Simulation summary

Formula; Space group; Functional; Remark; Highest phonon wavenumber at q = 0 (without LO–TO splitting) [1/cm]; experimental value
RbAg₇S₄ (rubidium silver sulfide); P4/n; r²SCAN; without LO-TO splitting; 299; -
TlAlTe₂ (thallium aluminum telluride); I4/mcm; r2SCAN+rVV10; without LO-TO splitting; 342; -
MoTl₃H₅TeO₉; P1; r2SCAN+rVV10; without LO-TO splitting; 3465; -
Zr₃SiO₈; I4̄2m; r²SCAN; without LO-TO splitting; 847; -
NaLiO2; P63/mmc; r²SCAN; without LO-TO splitting; 877; -
Rb3AgO; Pm-3m; r²SCAN; without LO-TO splitting; 166; -
LiSbSe2; R-3m; r²SCAN; without LO-TO splitting; 242; -
Rb₂ZrAs₂ (rubidium zirconium arsenide); I4̄2d; r2SCAN+rVV10; without LO-TO splitting; 251; -
RbBa2LuS4; Cmmm; r2SCAN+rVV10; without LO-TO splitting; 267; -
NaLi3(BF4)4; P2/m; PBEsol; without LO-TO splitting; 1147; -
InPS4; I-4; r2SCAN+rVV10; without LO-TO splitting; 550; -
RbH (rubidium hydride); P6₃/mmc; r²SCAN; without LO-TO splitting; 573; -
Na2CdF4; I-42d; r²SCAN; without LO-TO splitting; 406; -
RbVMoO₆ (rubidium vanadium molybdenum oxide); Pnma; r²SCAN; without LO-TO splitting; 1038; -
K2NaCl3; Cmmm; r²SCAN; without LO-TO splitting; 189; -
arsenopyrite-type RuSbS; -; r²SCAN; without LO-TO splitting; 409; -
Cs2ZrSeCl4; Cmcm; r²SCAN; without LO-TO splitting; 302; -
Pb₂CdF₆ (lead cadmium fluoride); P3̄m1; r²SCAN; without LO-TO splitting; 355; -
BaRe2O8; R-3; r²SCAN; without LO-TO splitting; 1023; -
CrVO4-type InPO4; Cmcm; r²SCAN; without LO-TO splitting; 1167; -
HfGeTe₄; Cmc2₁; r2SCAN+rVV10; without LO-TO splitting; 229; highest zone-centre phonon 229.3 cm⁻¹ (single crystal, polarized Raman)
CsCdAuSe₂ (cesium cadmium gold selenide); Cmme; r2SCAN+rVV10; without LO-TO splitting; 233; -
Sn₂KSbTe₄; R3̄m; r2SCAN+rVV10; without LO-TO splitting; 158; -
Na₂HgF₄ (sodium mercury fluoride); Pnma; r²SCAN; without LO-TO splitting; 404; -
SnGeTe2; P21/m; r2SCAN+rVV10; without LO-TO splitting; 175; -
Cs₂LiScCl₆ (cesium lithium scandium chloride); Fm3̄m; r2SCAN+rVV10; without LO-TO splitting; 305; -
KNbB₂O₆; R3̄; r²SCAN; without LO-TO splitting; 1223; -
Cs₂Te₃ (cesium telluride); Cmc2₁; r²SCAN; without LO-TO splitting; 167; -
MgVO₅PF₂; Aea2; r²SCAN; without LO-TO splitting; 1146; -
TlRbSb₂Te₄; R3̄m; r2SCAN+rVV10; without LO-TO splitting; 164; -
ReSbO₆; R3̄; r²SCAN; without LO-TO splitting; 975; -
Tl₃InCl₄ (thallium indium chloride); Im3̄m; r2SCAN+rVV10; without LO-TO splitting; 101; -